According to DFT-PBEsol, a (110)-oriented B2 IrAl surface (Pm-3m, cubic) (14.8 Å thick layer) has a workfunction of 5.08 eV.
According to revPBE, a 2D form of WMoS3O has a formation energy of -1.05 eV per atom.
At the PET-OMat-S (machine-learned potential) level, a (010)-oriented InGaAlAs3 surface (Imm2, orthorhombic) (4.1 Å thick layer) shows a surface energy per unit area of 0.45 J m⁻².
At the DFT-PBEsol level, a neutral Sc-on-As antisite in rock-salt ScAs (Fm-3m) (32-atom cell) shows a near-Fermi-level density of states (DOS, window half-width ≈ 0.4 eV) of 0.338 states/eV per atom.
According to RPBE, a neutral vacancy on the Si sublattice (site 1 of 2) in ordered Ge0.5Si2.5N4 (I-4, tetragonal) (28-site supercell) has a net spin magnetization integrated over the cell of 4 μB and a highest spin magnetic moment among all atomic sites of 0.619 μB.
According to DFT-PBEsol, Al2TaNbO8 (Cm, monoclinic) has an electron band mass of 1.44 m₀.
According to SevenNet-l3i5 (machine-learned potential), Ba2SrPbSn4O12 (I4/mmm) has a formation energy of -1.97 eV per atom.
At the DFT-r2SCAN level, a (110)-oriented cubic ZnS surface (9.5 Å thick layer) shows a surface energy per unit area of 0.55 J m⁻².
According to rev-vdW-DF2, substitutional Fe on the Mo site in MoNbSe4 (P-6m2, hexagonal) (1-in-4 replacement) has a substitution energy E_sub of 2.08 eV.
According to DFT-PBE, NbAs2 (C2/m, monoclinic) has a volume per atom of 18.3 Å³/atom. When NbAs2 (C2/m) is measured, the volume is 18.01 Å³/atom (295 K, diffraction).
At the DFT (LDA) level, Mg3NiO4 (Pm-3m, cubic) (remark: not the ground state; doubtful) shows a highest spin magnetic moment among all atomic sites of 0.015 μB.
According to DFT-PBE, aktashite (Cu6Hg3As4S12) has a length of lattice vector a of 13.95 Å and a lattice constant c of 9.459 Å. As measured, Cu6Hg3As4S12 (R3) has a = 13.73, c = 9.329 Å (aktashite).